DFT results

AgCr₃S₈ (space group C2/m, no. 12) | r²SCAN | magnetic moment: 0.26 Bohr magnetons per atom
auricupride (AuCu₃) | optB86b-vdW | electronic density of states near the Fermi level (within about 0.2 eV): 0.290 states/eV per atom | polycrystalline shear modulus in the Voigt-Reuss-Hill approximation: 50.09 GPa | VRH-averaged elastic modulus E: 135.6 GPa | elastic stiffness coefficient c11: 193.5 GPa | elastic stiffness coefficient c12: 133.8 GPa | elastic stiffness coefficient c44: 70.89 GPa; vs measured: C11 190.7 GPa (single crystal), C12 138.3 GPa (fcc, single crystal, ordered), C44 66.3 GPa (single crystal); AuCu3 (fcc, Fm-3m): Young's modulus 114.74 GPa (polycrystal)
NiMnCoFe (space group P2/m, no. 10) | LDA (remark: not the ground state) | magnetic moment: 0.88 Bohr magnetons per atom; vs measured: NiMnCoFe (fcc, Fm-3m): saturation moment per atom 0.19 μB (as-cast, not at 0 K)
Co₈Fe (space group I4/mmm, no. 139), -1% strain applied along the [110] axis | r²SCAN | magnetic moment: 1.91 Bohr magnetons per atom
GaBP₂ (space group R3m, no. 160) | revTPSS | enthalpy of formation: -0.13 eV atom⁻¹
Al₅Ni₂Co₂Rh (space group P4/mmm, no. 123) | HSE06 | theoretical E_g: 0.00 eV
SnTi₄SiC₂ (space group P-6m2, no. 187), -0.5% strain applied along the [11-20] axis | r2SCAN+D3(BJ)-ATM | electronic density of states near the Fermi level (within about 0.2 eV): 0.390 states/eV per atom | total energy per atom referenced to zero strain: 0.294 meV atom⁻¹ | σ (uniaxial, tension positive): -1.324 GPa
ZnNi₂IrSc₄ (space group R-3m, no. 166), ε = -1.5% along [1-100], all other strain components zero | GGA-PBEsol | electronic density of states near the Fermi level (within about 0.2 eV): 0.614 states/eV per atom | total energy per atom referenced to zero strain: 2.437 meV atom⁻¹ | σ (uniaxial, tension positive): -3.050 GPa
PtCoF₆ (space group R-3, no. 148) | GGA-PBEsol | ρ: 6.241 g/cm³ | unit-cell parameter a: 4.993 angstrom | c: 13.61 angstrom | mean Co-site bond distance (CN = 6): 1.971 angstrom; vs measured: density 6.09 g/cm³ (LiSbF6 type, powder), a = 5, c = 13.81 Å
AuRb₄H₃ (space group Fmmm, no. 69), constrained to the Cs₄AuH₃ lattice | r²SCAN | theoretical E_g: 2.38 eV
Cu₂NaKS₂ (space group Cm, no. 8), Cm configuration, 64% heteroatomic pairs | GGA-PBEsol (remark: doubtful: it relaxed to a cell whose proportions differ from the given one's by over 8%) | E − E(Imm2 ordering): -0.013 meV atom⁻¹
AlCr₂TiC₂ (space group P6₃/mmc, no. 194) | GGA-PBEsol | incompressibility: 185 GPa
Al₅Ga₃P₇As (space group R3m, no. 160) | MACE-MPA-0 (machine-learned potential) (remark: without LO-TO splitting) | top zone-centre optical mode: 439 cm-1
Fe₃As₂O₈ (space group P-1, no. 2), biaxial ε_∥ = +2%, (001) plane | HISS | highest spin moment of any atom: 3.569 μ_B
Ru₃TiNbV (space group P4mm, no. 99) | r²SCAN | enthalpy of formation: -0.47 eV atom⁻¹
Zr2CoNi (space group Amm2) | EAM (force field) (remark: doubtful: it relaxed to a cell whose proportions differ from the given one's by over 8%) | average volume per atom: 16.0 Å³/atom
GaNi₂Fe (space group P4/mmm, no. 123), under 5 GPa | HSEsol | electronic density of states near the Fermi level (within about 0.2 eV): 0.231 states/eV per atom | degree of spin polarisation around E_F: 8.70 % | highest spin moment of any atom: 3.174 μ_B
Ni₂Fe₃ (space group P4/mmm, no. 123) | LDA | magnetic moment: 1.60 Bohr magnetons per atom; vs measured: Fe0.6Ni0.4 (alloy, Fm-3m): saturation moment per atom 1.8 μB (experimental value quoted from Swartzendruber et al.)
NiRb₃O₂ (space group P4₂/mnm, no. 136), ε = +2.25% along [110], all other strain components zero | SevenNet-0 (machine-learned potential) | total energy per atom referenced to zero strain: 1.562 meV atom⁻¹ | σ (uniaxial, tension positive): 0.825 GPa
VRbBr₆ (space group F-43m, no. 216), +4.5% strain applied along the [001] axis | r²SCAN | total energy per atom referenced to zero strain: 1.156 meV atom⁻¹ | σ (uniaxial, tension positive): 0.266 GPa
ordered Ge₀.₈₇₅Sn₀.₁₂₅ (space group P-43m, no. 215) | MACE-MPA-0 (machine-learned potential) | polycrystalline shear modulus in the Voigt-Reuss-Hill approximation: 32.60 GPa | VRH-averaged elastic modulus E: 83.71 GPa | elastic stiffness coefficient c11: 95.05 GPa | elastic stiffness coefficient c12: 49.40 GPa | elastic stiffness coefficient c44: 41.39 GPa | Poisson's ratio (Voigt–Reuss–Hill average): 0.284
C₃₈H₂₂ (space group P2₁/c, no. 14), under 1 GPa | HSE06+D3(BJ) | theoretical E_g: 1.83 eV
GaCs₃F₆ (space group I4/mmm, no. 139) | HSE06 | threshold energy for strong absorption (10 per micrometer): 8.985 eV | reflectivity at 589 nm: 3.835 % | refractive index at 589 nm: 1.487 | Im(ñ) at 589 nm: 0.000 | refractive index at 193 nm: 1.587 | Im(ñ) at 193 nm: 0.000
InNiRhMg (space group F-43m, no. 216) | PET-OMat-S (machine-learned potential) | polycrystalline shear modulus in the Voigt-Reuss-Hill approximation: 36.03 GPa | VRH-averaged elastic modulus E: 98.38 GPa | elastic stiffness coefficient c11: 135.7 GPa | elastic stiffness coefficient c12: 114.9 GPa | elastic stiffness coefficient c44: 77.04 GPa | Poisson's ratio (Voigt–Reuss–Hill average): 0.365